- orthorhombic SrZnF4 in Cmc21, (010) slab: r²SCAN+rVV10 surface energy 0.58 J/m2
- Cs2Te2 in Pbam, (010) surface: r2SCAN surface energy 0.13 J/m2
- tetragonal RbGa3 in I-4m2: HSE06 calculated band gap 0.56 eV
- tetragonal NiTa2O6 in P42/mnm: r²SCAN+U volume 11.3 Å³/atom [experimental value: volume = 11.33 Å³/atom (diffraction)]